First-principles data

Compound, Space group, System, Functional, Remark, Result, measured
V2TiNbSi4, No. 47, +1% biaxial strain in the (010) plane, PBEsol, -, electronic DOS in a window of about ±0.2 eV centered on the Fermi energy 0.703 states/eV per atom; mean biaxial stress (tension positive) 3.106 GPa, -
Ga5As3Sb2, Cm, -2.25% biaxial strain in the (001) plane, PBE, -, unit cell dimension a 13.61 Å; b lattice parameter 4.113 Å; c lattice constant 10.33 Å; ρ_calc 5.317 g/cc; average distance from each atom to its closest neighbor 2.513 Å; minimum first-shell distance around As 2.475 Å, -
AgPO2, No. 99, at 1.5 GPa, PBEsol, -, electronic DOS in a window of about ±0.2 eV centered on the Fermi energy 0.107 states/eV per atom, -
Ga3InN4, No. 156, -, PBEsol, -, average volume per atom 12.4 Å³ per atom, -
L10 iron platinum, No. 123, +0.5% biaxial strain in the (001) plane, MEAM (force field), -, strain-induced change in total energy 0.407 meV per atom; mean biaxial stress (tension positive) 0.961 GPa, -
V2Ti3Ge3, No. 193, +0.8% uniaxial strain along [0001], r2SCAN, -, strain averaged over the two transverse directions -0.083 %, -
Cr3Mo3Si2, No. 155, -, PET-OMat-S (machine-learned potential), -, average volume per atom 13.2 Å³ per atom, -
AlGa3N2As2, No. 35, +1% biaxial strain in the (001) plane, PBEsol, -, unit cell dimension a 7.185 Å; b lattice parameter 7.261 Å; c lattice constant 5.013 Å; ρ_calc 5.258 g/cc; average distance from each atom to its closest neighbor 2.107 Å; minimum first-shell distance around Ga 2.076 Å, -
AlSc2YN4, No. 139, -, revPBE, -, formation energy per atom -1.38 eV/atom, -
ScBi3O6, No. 156, -, PBE, -, electron effective mass 0.72 m_0, -
A15 AuTa3, -, +1.5% biaxial strain in the (001) plane, PBEsol, -, calculated band gap 0.00 eV, "unstrained AuTa3 (A15, Pm-3n): band gap 0 eV (a metal, no gap)"
GaInAs2, No. 8, "+2.4% uniaxial strain along [100], other dimensions held", PBE, -, average distance from each atom to its closest neighbor 2.560 Å; minimum first-shell distance around As 2.506 Å; maximum distance from As to its first-shell neighbors 2.731 Å, -
Fe3Mn, No. 221, -, MACE-MPA-0 (machine-learned potential), -, lowest optical phonon frequency at Γ (imaginary shown as negative) 131.2 cm-1, -
Ge2S3Se, No. 156, -, PBE+D3(BJ), -, average volume per atom 20.0 Å³ per atom, -
GeSi2N4, No. 122, -, PBE, -, lowest optical phonon frequency at Γ (imaginary shown as negative) 200.8 cm-1; average ε∞ 5.082; n∞ (orientational average) 2.254; optical birefringence (extraordinary minus ordinary) 0.000, -
Al2Ga4InYN8, No. 6, "+2.4% uniaxial strain along [100], other dimensions held", PBE, -, electron effective mass 0.18 m_0, -
MoNb3O6, No. 146, -, CHGNet 0.3.0 (machine-learned potential), -, average volume per atom 12.0 Å³ per atom, -
AlGa3P3Sb, No. 38, -, r2SCAN, -, compression modulus 75 GPa, -
Al3As2Sb, No. 119, -, PBE, -, formation energy per atom -0.36 eV/atom, -
Hf2N2S, P-3m1, -, HSE06, -, calculated band gap 1.46 eV, -
orthorhombic calcium bromide, -, -, r2SCAN+D4, -, static dielectric constant 6.8, -
VTa3O10, No. 6, +1% biaxial strain in the (001) plane, SevenNet-0 (machine-learned potential), -, strain-induced change in total energy 3.202 meV per atom; mean biaxial stress (tension positive) 2.562 GPa, -
Bi2O2Se (bismuth oxyselenide), No. 139, -, HSE06, -, calculated band gap 1.00 eV, -
Ga5P2As2Sb, No. 160, -3% biaxial strain in the (0001) plane, GFN1-xTB (tight binding), -, strain-induced change in total energy 18.70 meV per atom; mean biaxial stress (tension positive) -4.331 GPa, -
MgSiSb2, No. 33, -, PBEsol, without LO-TO splitting, highest Γ-point phonon frequency 346 cm-1, -
NbP (niobium phosphide), No. 109, +0.5% biaxial strain in the (001) plane, PBEsol, without LO-TO splitting, highest Γ-point phonon frequency 389 cm-1, "unstrained NbP (non-centrosymmetric body-centred tetragonal (NbAs type), I41md): highest zone-centre phonon 389.2 cm⁻¹ (single crystal, 300 K, polarized micro-Raman)"
ZrHfSi2, No. 26, -, PBEsol, -, electronic DOS in a window of about ±0.2 eV centered on the Fermi energy 0.254 states/eV per atom, -
Al2GaInSc8N12, No. 2, -4.5% biaxial strain in the (001) plane, PBE, -, lowest optical phonon frequency at Γ (imaginary shown as negative) 135.2 cm-1, -
SnTiPb2O6, No. 123, at 10 GPa, PBE, -, calculated band gap 1.80 eV, -
cubic cadmium sulfide, No. 216, "-1.5% biaxial strain in the (001) plane, other dimensions held", r2SCAN+D3(BJ), -, "calculated direct gap Eg,dir 1.596 eV", "unstrained CdS (sphalerite, F-43m): band gap 2.42 eV (298 K)"
InAlSb2, Cm, -1% biaxial strain in the (100) plane, PBE, -, unit cell dimension a 6.454 Å; b lattice parameter 5.688 Å; c lattice constant 6.342 Å; ρ_calc 6.219 g/cc; average distance from each atom to its closest neighbor 2.851 Å; minimum first-shell distance around In 2.957 Å, -
SnGe7, No. 146, +2.4% biaxial strain in the (0001) plane, PBE, -, out-of-plane strain ε⊥ for the (0001) orientation -2.183 %, -